rhombohedral Pt5Zn3 [R-3m] was studied in HSE (remark: doubtful: it includes the strain energy of another functional's geometry), where its enthalpy of formation equals -0.51 eV/atom.
monoclinic AuAsS2 [Cm] was studied in LDA (remark: doubtful: it includes the strain energy of another functional's geometry), where its enthalpy of formation equals 0.02 eV/atom.
orthorhombic TiGaSi [Cmcm] (under an applied pressure of 6 GPa) was studied in HISS, where its cell volume per atom equals 14.0 Å³ per atom.
Within RS-DDH, monoclinic NaAlSe2 [C2] (uniaxial ε_[010] = +2.4%, ε⊥ = 0) is found to have a computed E_gap of 4.97 eV.
Within TASK, hexagonal KYS2 [P63/mmc] is found to have a computed E_gap of 3.74 eV. Measurements on KYS2 (R-3m) find a band gap of 4.01 eV (doped, band edge in photoluminescence excitation).
Within PET-OMat-S (machine-learned potential), Hf3CN2 [Immm] is found to have a compression modulus of 248 GPa.
hexagonal ScVB4 [P6/mmm] was studied in r2SCAN+SOC, where its cell volume per atom equals 8.8 Å³ per atom.
Within HSE03, cubic HfTa3CN3 [Pm-3m] is found to have a compression modulus of 338 GPa.
Within GGA-PBEsol, orthorhombic Hf3TaC4 [Pmmm] is found to have an enthalpy of formation of -0.95 eV/atom.
cubic InNiSb [F-43m] was studied in WC, where its electronic density of states near the Fermi level (within about 0.2 eV) equals 0.375 states/eV per atom and its average Fermi velocity equals 7.432 10⁵ m/s.
Y3FeZn2 [P4/mmm] was studied in r²SCAN, where its magnetic moment equals 0.25 μB/atom.
rhombohedral In2GaAl2Sb5 [R3m] was studied in GGA-PBEsol, where its enthalpy of formation equals -0.08 eV/atom.
Within rev-vdW-DF2, rhombohedral CaSb2S4 [R-3m] is found to have a density of 4.038 g/cm3, an average nearest-neighbor distance of 2.735 Å, a cell length a of 3.950 Å, a unit-cell edge length c of 37.61 Å and an average Sb-site bond length (6 nearest neighbors) of 2.812 Å.
rhombohedral Cd4SnSSe4 [R3m] was studied in PET-MAD-S 1.6 (machine-learned potential), where its elastic tensor component C44 equals 30.90 GPa, its Hill-averaged Poisson ratio equals 0.302, its polycrystalline longitudinal elastic wave velocity vl equals 3.915 km s⁻¹, its transverse wave speed cT in a polycrystalline solid equals 2.084 km s⁻¹ and its θD from the mean sound velocity equals 243.1 K.
tetragonal TaV3CN3 [P4mm] was studied in HSE, where its electronic density of states near the Fermi level (within about 0.2 eV) equals 0.562 states/eV per atom.
Within Stillinger-Weber (force field), trigonal Cd6Zn2SSe7 [P3m1] (+4.5% (0001) biaxial strain) is found to have an elastic strain energy of 38.18 meV atom⁻¹ and an average in-plane stress (tensile positive) of 4.970 GPa.
monoclinic Ir2CoNi [C2/m] (+0.75% uniaxial strain parallel to [100]) was studied in GGA-PBEsol, where its electronic density of states near the Fermi level (within about 0.2 eV) equals 1.365 states/eV per atom, its average Fermi velocity equals 3.272 10⁵ m/s, its DOS spin polarization near EF equals -12.09 %, its largest single-site spin moment (m_max) equals 1.542 μ_B, its elastic strain energy equals 0.974 meV atom⁻¹ and its tension-positive uniaxial stress equals 3.274 GPa.
monoclinic Ba2Cu2HfS5 [C2/m] was studied in r²SCAN, where its cell volume per atom equals 22.2 Å³ per atom.
cubic Fe3Ge [Pm-3m] (+0.8% (001) biaxial strain) was studied in LDA+SOC, where its magnetic moment equals 1.56 μB/atom. In the lab, unstrained Fe3Ge (cubic L1_2 (ε1), Pm-3m) shows a saturation moment per atom of 1.65 μB (0 K).
Within r²SCAN, CaHgSe2 [R-3m] is found to have an average electron effective mass of 0.12 m₀.
Within r²SCAN, cubic LiNbRhGa [F-43m] is found to have an average electron effective mass of 0.29 m₀.
Within r²SCAN, rhombohedral Sb2GaP3 [R3] (with the lattice vectors of In2GaP3) is found to have an electronic density of states near the Fermi level (within about 0.4 eV) of 0.407 states/eV per atom.
Within PET-OMAD-S (machine-learned potential), orthorhombic BaY [Pmmn] is found to have a cell volume per atom of 39.1 Å³ per atom.
CsRbGeBr4 [I4mm] (+2% biaxial strain in the (110) plane) was studied in MACE-MPA-0+D3(BJ) (machine-learned potential), where its elastic strain energy equals 2.479 meV atom⁻¹ and its average in-plane stress (tensile positive) equals 0.493 GPa.